1. TiSiC2 [P-4m2, #115]: HSE06 theoretical smallest direct gap 1.636 eV
2. chalcopyrite ZnGeAs2, biaxial ε∥ = +1.2%, (001) plane: PBEsol (remark: doubtful: the gap is so narrow that the bands may be crossed or inverted) theoretical smallest direct gap 0.020 eV; vs lab value: unstrained ZnGeAs2 (chalcopyrite, I-42d): band gap = 1.15 eV (at Γ)
3. BaGe2O3 [Imma]: DSH theoretical smallest direct gap 3.022 eV
4. ordered Si0.5Ge0.5 [Imm2, #44]: r2SCAN theoretical smallest direct gap 0.550 eV
5. Bi2O2Se [I4/mmm, #139], biaxial ε∥ = +1.5%, (110) plane: PBEsol theoretical smallest direct gap 1.287 eV
6. cubic AlP: DD-r2SCANH theoretical smallest direct gap 4.551 eV; vs lab value: smallest direct gap = 3.63 eV (zincblende, 4 K, optical)
7. HgGa2SeTe3 [P1, #1]: HSE06 theoretical smallest direct gap 1.499 eV
8. Cs2CaCd2S4 [C2/m, #12], uniaxial strain ε = -2.4% along [100]: HSE06 theoretical smallest direct gap 2.988 eV
9. hexagonal Na3Sb, at 8 GPa: PBEsol theoretical smallest direct gap 1.107 eV; vs lab value: Na3Sb (hexagonal, Na3As type, P63/mmc): band gap = 1.1 eV (n-type)
10. CdSnF6 [P312, #149]: DD-RSH-CAM theoretical smallest direct gap 10.60 eV
11. Cs2HOCl [P21/m, #11], cell parameters taken from Rb2HOCl: r2SCAN+D3(BJ)-ATM theoretical smallest direct gap 4.694 eV
12. SbS2 [C2/m], -1% biaxial strain in the (001) plane: DD-r2SCANH theoretical smallest direct gap 1.250 eV
13. K2CaTa2O7 [I4/mmm, #139]: PBEsol theoretical smallest direct gap 2.483 eV
14. SrHOI [P63mc], at 1.5 GPa: r2SCANh theoretical smallest direct gap 4.872 eV
15. KLiSnS2 [C2/m, #12], at 3 GPa: MS2 theoretical smallest direct gap 2.088 eV
16. B2NP [Pmc21], -1.2% biaxial strain in the (100) plane: DD-r2SCANH theoretical smallest direct gap 1.725 eV
17. Ba2Bi2O7 [Imma, #74]: r2SCAN+D3(BJ) theoretical smallest direct gap 0.922 eV
18. BaMgBiF [P4/nmm], -1% biaxial strain in the (001) plane: PBE0 theoretical smallest direct gap 2.239 eV; vs lab value: unstrained BaMgBiF (LaOAgS-type (1111) tetragonal, P4/nmm): band gap = 0.9 eV (powder, diffuse reflectance)
19. KScSe2 [R-3m]: HSE06 theoretical smallest direct gap 3.131 eV
20. ordered In0.5Al1.5O3 [R-3, #148]: rSCAN theoretical smallest direct gap 4.680 eV
21. Ti2Pt2GeSi [R3m]: LDA theoretical smallest direct gap 1.174 eV
22. MgCd2SeTe2 [Cm], at 4 GPa: DD-r2SCANH theoretical smallest direct gap 2.510 eV
23. ordered In0.25Al0.75As [Pmm2, #25]: HISS theoretical smallest direct gap 2.258 eV
24. GaSbSe4 [P-42c, #112]: rVV10 theoretical smallest direct gap 0.958 eV
25. Au2HgSiS3Se [Cm, #8]: evGW0@PBEsol theoretical smallest direct gap 1.639 eV
26. MgTiIrAl [F-43m, #216], (001) in-plane biaxial strain of +2.4%, no out-of-plane cell relaxation: TASK theoretical smallest direct gap 1.718 eV
27. BaIn2O4 [I41/amd], on the lattice of BaAu2O4: HSE06 theoretical smallest direct gap 3.290 eV; vs lab value: unstrained BaIn2O4 (monoclinic, P21/c): band gap = 2.8 eV (powder, diffuse reflectance)
28. ordered PbS0.25Te0.75 [C2/m, #12]: HSE06 theoretical smallest direct gap 1.135 eV
29. wurtzite BeO [P63mc]: r2SCAN+rVV10 theoretical smallest direct gap 8.505 eV; vs lab value: band gap = 10.5 eV
30. Sr2Ca2AsS2Cl [Imm2, #44]: HSE06 theoretical smallest direct gap 1.935 eV
31. SrAg2PbCl6 [R-3, #148], at 3 GPa: evGW0@r2SCAN theoretical smallest direct gap 5.523 eV
32. Ba2STe [R-3m]: r2SCAN theoretical smallest direct gap 2.286 eV